Calculated properties

compound  space group  system  theory  remark  result  expt.
wurtzite indium nitride  -  (10-10) in-plane biaxial strain of -4.5%  DFT-r2SCAN  doubtful: the gap is so narrow that the bands may be crossed or inverted  computed lowest direct band-gap energy E_dir 0.078 eV  unstrained InN (P63mc): band gap = 0.7 eV (photoluminescence)
Hg₂SeTe  R3m, No. 160  (11-20) in-plane biaxial strain of +1.5%  DFT-r2SCAN  -  lattice constant a 4.549 Å; unit-cell parameter c 44.82 Å; density 7.653 g/cm³; average nearest-neighbor distance 2.748 Å; distance from selenium to the closest atom in its first coordination shell 2.682 Å; distance from Se to its farthest first-shell neighbor 2.750 Å  -
strontium pyrotantalate (Sr₂Ta₂O₇)  C2/m, No. 12  in the Ca₂Ta₂O₇ lattice  HSE06+BSE  -  lowest direct exciton binding energy 1.460 eV; spectral position of the lowest-energy bright exciton 4.918 eV; index of refraction n at a wavelength of 589 nm accounting for electron-hole attraction 1.931  -
CrW₂Si₂C₅  P3m1, No. 156  -  SevenNet-l3i5 (machine-learned potential)  -  formation energy from the elements 0.26 eV/atom  -